Calculated properties

Task: estimate the r2SCAN meta-GGA result for rhombohedral Ba3Sn2 (space group R-3).
Answer: mean atomic volume 45 Å³/atom

Task: estimate the r2SCAN meta-GGA result for monoclinic Se7Sn5 (space group P21/m).
Answer: mean atomic volume 33 Å³/atom

Q: What does r2SCAN meta-GGA give for orthorhombic Hf23MgN12 (space group Pmm2)?
A: The mean atomic volume is 15 Å³/atom.

Task: estimate the r²SCAN+U result for monoclinic Cu16MnO24Sr7 (space group C2).
Answer: mean atomic volume 13 Å³/atom

Task: estimate the r²SCAN+rVV10 result for orthorhombic AsInSe (space group Pnma).
Answer: mean atomic volume 27 Å³/atom

Task: estimate the vdW-DF-cx result for Pb3Bi2Se6 (space group R-3m).
Answer: mean atomic volume 28 Å³/atom

Q: What does r²SCAN+rVV10 give for tetragonal BN3Zr4 (space group I4/mmm)?
A: The mean atomic volume is 13 Å³/atom.

Q: What does HSE06+D3 give for monoclinic AsIn7S48Sb24 (space group Cm)?
A: The mean atomic volume is 24 Å³/atom.

Q: What does r²SCAN+rVV10 give for Mg2HgCdSe4 (space group I-42m)?
A: The mean atomic volume is 27 Å³/atom.

Q: What does r2SCAN meta-GGA give for BaPd2GeAs (space group I4/mmm)?
A: The mean atomic volume is 21 Å³/atom.

Q: What does r2SCAN meta-GGA give for antifluorite Mg2Si?
A: The mean atomic volume is 21 Å³/atom.
When it is measured, the volume is 21.34 Å³/atom (diffraction).

Task: estimate the r2SCAN meta-GGA result for monoclinic LaO6RuSrZn (space group P21).
Answer: mean atomic volume 12 Å³/atom

Task: estimate the r2SCAN meta-GGA result for orthorhombic CuInS4Zn2 (space group Pmn21).
Answer: mean atomic volume 20 Å³/atom

Q: What does r2SCAN meta-GGA give for tetragonal FeSi2 (space group P4/mmm)?
A: The mean atomic volume is 12 Å³/atom.
Experiment gives it a volume of 12.88 Å³/atom (diffraction).

Q: What does r2SCAN meta-GGA give for rhombohedral CNTh2 (space group R-3m)?
A: The mean atomic volume is 18 Å³/atom.

Task: estimate the HSE06 hybrid DFT result for tetragonal BeCu2GeS4 (space group I-42m).
Answer: mean atomic volume 17 Å³/atom

Task: estimate the r2SCAN meta-GGA result for hexagonal Fe3IrNb2 (space group P63/mmc) (ISPIN = 1).
Answer: mean atomic volume 13 Å³/atom

Q: What does r2SCAN meta-GGA give for orthorhombic O7Sr2Ta2 (space group Cmcm)?
A: The mean atomic volume is 14 Å³/atom.
Experiment gives O7Sr2Ta2 (Cmc21) a volume of 13.84 Å³/atom (diffraction).

Task: estimate the r²SCAN+U+rVV10 result for triclinic AsLaNi2O6 (space group P1).
Answer: mean atomic volume 12 Å³/atom

Task: estimate the r2SCAN meta-GGA result for tetragonal Fe3Ni4 (space group I4/mmm).
Answer: mean atomic volume 11 Å³/atom

Task: estimate the r2SCAN meta-GGA result for Ag2BeSiTe4 (space group I-4).
Answer: mean atomic volume 28 Å³/atom

Task: estimate the r2SCAN meta-GGA result for Sr2ZnTeO6 (space group P21/c).
Answer: mean atomic volume 13 Å³/atom

Task: estimate the r²SCAN+rVV10 result for hexagonal BiNi2Te (space group P-6m2).
Answer: mean atomic volume 18 Å³/atom

Task: estimate the r2SCAN meta-GGA result for hessite (Ag2Te).
Answer: mean atomic volume 23 Å³/atom
Experimentally, it has a volume of 22.56 Å³/atom (297 K, diffraction).

Q: What does DFT (PBEsol) give for LaCo4B (space group P6/mmm)?
A: The mean atomic volume is 12 Å³/atom.

Q: What does r²SCAN+rVV10 give for monoclinic In9N9Ra19 (space group C2/m)?
A: The mean atomic volume is 33 Å³/atom.

Task: estimate the r2SCAN meta-GGA result for rhombohedral Co3FeS8 (space group R-3).
Answer: mean atomic volume 14 Å³/atom

Q: What does r2SCAN meta-GGA give for tetragonal Ca2In8Mg (space group P4/mmm)?
A: The mean atomic volume is 26 Å³/atom.

Task: estimate the r²SCAN+rVV10 result for orthorhombic Cl4K2Zn (space group Pnma).
Answer: mean atomic volume 27 Å³/atom
Measurements on it find a volume of 27.97 Å³/atom (diffraction).

Task: estimate the r2SCAN meta-GGA result for beta-AlNaO2.
Answer: mean atomic volume 12 Å³/atom

Q: What does r²SCANh give for orthorhombic CaO24Pb7Ti4Zr4 (space group Fmm2)?
A: The mean atomic volume is 13 Å³/atom.

Q: What does DFT (PBEsol) give for YSc2Sb (space group Cmcm)?
A: The mean atomic volume is 25 Å³/atom.